DFT results

| Formula | Symmetry | Case | measured | Functional | Remark | Result |
|---|---|---|---|---|---|---|
| ZrBr (zirconium(I) bromide) | R-3m | - | - | r2SCAN+rVV10 | doubtful | density of states within about 0.2 eV of the Fermi energy 0.165 states/eV per atom |
| YGaO3 | R-3 | ordered R-3 structure with 43% unlike-atom pairs | - | RPBE | doubtful | hole effective mass (harmonic mean over directions) 3.572 m₀ |
| ordered ReW0.5Mo0.5O6 | P4mm | +0.8% biaxial strain parallel to (001) | - | CHGNet 0.3.0 (machine-learned potential) | - | strain energy Es 2.735 meV/atom; mean in-plane normal stress in the tension-positive convention 3.805 GPa |
| AuGaTe2 | P-3m1 | - | - | DFT (PBEsol) | - | formation energy per atom -0.06 eV atom⁻¹ |
| ordered CuIn0.5Ga0.5O2 | C2/m | ε_[001] = +1%, uniaxial | - | DFT (PBEsol) | - | calculated lowest direct bandgap 0.686 eV |
| Mg2BVO6 | R3 | -1.5% uniaxial strain along [11-20] | - | DFT (PBEsol) | - | CBM effective mass 2.95 m₀ |
| ordered Mg0.5Zn1.5CuO3 | R3 | - | - | DFT (PBE) | - | net magnetization 0.17 μ_B/atom |
| CsCl-type SiRu | Pm-3m | - | - | PET-MAD-S 1.6 (machine-learned potential) | - | bulk modulus B0 228 GPa |
| Fe7Co4Ni3 | P4/mmm | - | - | DFT (PBE) | - | net magnetization 1.98 μ_B/atom |
| Al2B3N3P2 | Cm | - | - | r2SCAN meta-GGA | - | hole effective mass (harmonic mean over directions) 0.431 m₀ |
| TiP | P63/mmc | - | - | DFT (PBEsol) | - | calculated energy gap 0.00 eV |
| zinc-blende Si0.5Ge0.5 | F-43m | - | Si0.5Ge0.5 (alloy, amorphous): optical gap = 1.43 eV (film, hydrogenated a-Si,Ge:H, about 50 at.% Ge, magnetron sputtered, Tauc plot) | HSE06 hybrid DFT | - | calculated energy gap 1.20 eV |
| Hg2BiCl | R3m | - | - | DFT (PBE) | - | atomic volume 38.3 Å³/atom |
| cubic rubidium hexaiodoplatinate(IV) | - | -3% biaxial strain parallel to (001) | unstrained Rb2PtI6 (Fm-3m): volume = 39.20 Å³/atom (diffraction) | r2SCAN meta-GGA | - | atomic volume 39.6 Å³/atom |
| S (elemental sulfur) | Pbam | - | - | PET-OMat-S (machine-learned potential) | doubtful: it includes the strain energy of another functional's geometry | relative energy vs. the P3221 polymorph 301.3 meV/atom |
| ζ-dimanganese nitride | Pbcn | ε_[001] = -1.2%, uniaxial | unstrained Mn2N (phase not stated): density = 6.572 g/cm³ (X-ray density) | DFT (PBE) | - | lattice parameter a 4.402 angstrom; b 5.560 angstrom; unit-cell edge length c 4.759 angstrom; mass density 7.066 g/cm3; average nearest-neighbor distance 1.920 angstrom; smallest first-neighbour distance of manganese 1.920 angstrom |
| Ce2O2Te (cerium oxytelluride) | I4/mmm | - | volume = 21.57 Å³/atom (diffraction) | MACE-MPA-0 (machine-learned potential) | - | atomic volume 21.0 Å³/atom |
| Ga2Al2N3As | Pm | ε_[100] = -2%, uniaxial | - | DFT (PBE) | - | density of states within about 0.2 eV of the Fermi energy 0.040 states/eV per atom |
| monoclinic hafnium(IV) oxide | - | -1% biaxial strain parallel to (100) | - | DFT (PBEsol) | - | strain energy Es 2.831 meV/atom; mean in-plane normal stress in the tension-positive convention -4.056 GPa |
| ScCu2AlO4 | P2/m | - | - | vdW-DF-C09 | - | formation energy per atom -2.35 eV atom⁻¹ |
| PtAl2 (platinum dialuminide) | P4/mmm | - | - | DFT-LDA | - | density of states within about 0.2 eV of the Fermi energy 0.417 states/eV per atom; average vF 7.974 10⁵ m/s |
| Cd2BiAsS6 | P-31c | - | - | DFT (PBE) | - | formation energy per atom -0.21 eV atom⁻¹ |
| rock-salt titanium(III) nitride | - | +1.6% biaxial strain parallel to (111) | unstrained TiN (B1, Fm-3m): a = 4.25 Å; unstrained TiN (face-centred cubic, Fm-3m): density = 5.4 g/cm³ (298 K) | DFT (PBEsol) | - | lattice parameter a 4.236 angstrom; mass density 5.410 g/cm3; average nearest-neighbor distance 2.118 angstrom; smallest first-neighbour distance of titanium 2.118 angstrom; longest Ti bond length in the first coordination shell 2.118 angstrom; strain along the (111) plane normal -1.107 % |
| VPt2Te6 | C2/m | - | - | r2SCAN+rVV10 | - | calculated energy gap 0.00 eV |
| MgGeSi2O7 | C2 | - | - | rigid-ion Morse (force field) | - | wavenumber of the lowest-lying optical phonon at the Brillouin zone centre (negative if imaginary) 32.97 cm^-1 |
| Ti4Co7Ge3Si3 | R3m | - | - | rSCAN | - | calculated energy gap 0.00 eV |
| Ba2S3 | I41md | - | - | PBE+D3 | - | atomic volume 29.5 Å³/atom |
| NbZrO4 | P-4m2 | - | - | DFT (PBE) | - | formation energy per atom -2.84 eV atom⁻¹ |
| ordered Zr0.5Ti0.5Si | Pmm2 | - | - | PET-OMAD-S (machine-learned potential) | doubtful | bulk modulus B0 124 GPa |
| YOs3AlSi | P63/mmc | - | - | MACE-MPA-0 (machine-learned potential) | - | bulk modulus B0 198 GPa |
| ordered PbHf0.5Ti0.5O3 | Pmm2 | - | - | DFT (PBEsol) | - | atomic volume 13.4 Å³/atom |
| GaTe (gallium monotelluride) | - | isolated sheet | - | HSE06 hybrid DFT | - | electron affinity χ 3.50 eV |